Computed values

CHGNet 0.3.0 (machine-learned potential) run on bcc molybdenum finished: average volume per atom = 15.9 Å³/atom [observed: volume = 15.58 Å³/atom (diffraction)]
DFT (PBE) run on ordered AlP0.5As0.25Sb0.25 (R3m, No. 160) finished: average volume per atom = 23.7 Å³/atom
PET-OMat-S (machine-learned potential) run on ordered CoSi0.5Ge0.5 (Pmc21, No. 26), uniaxially strained by +0.8% along [100] finished: average volume per atom = 12.5 Å³/atom
MACE-MPA-0 (machine-learned potential) run on AsGaInN (Pm, No. 6), +0.5% equibiaxial strain in (001) finished: average volume per atom = 19.6 Å³/atom